Computed values

NbNiSn (F-43m, #216), at p = 3 GPa | r2SCAN+rVV10 | volume 17.3 Å³/atom
In3AlP3Sb (Pmm2), +3% biaxial strain in the (100) plane, other dimensions held | PBEsol | lowest optical phonon at the zone centre (negative if imaginary) 60.86 cm⁻¹
Ag3AsO4 (P-43n), +2% biaxial strain in the (001) plane | r2SCAN | lowest optical phonon at the zone centre (negative if imaginary) -30.38 cm⁻¹
TaCuGa2 (P4/mmm, #123) | r2SCAN | energy of formation -0.20 eV/atom
SrY2O4 (Fd-3m, #227) | r2SCAN | volume 16.7 Å³/atom; vs observed: SrY2O4 (Pnma): volume 14.58 Å³/atom (diffraction)
YZrBi (I4/mmm, #139), at the lattice parameters of ScZrBi | HSE06 | lowest optical phonon at the zone centre (negative if imaginary) 68.33 cm⁻¹
N2Te3O2 (C2/c) | HSE06+D3(BJ) (remark: doubtful) | density of states within about 0.4 eV of the Fermi level 0.120 states/eV per atom
CdCu2ZnO4 (P-42m, #111) | HSEsol | highest zone-centre vibration of the computed cell 639.5 cm⁻¹ | largest spin moment on one atom 0.730 μB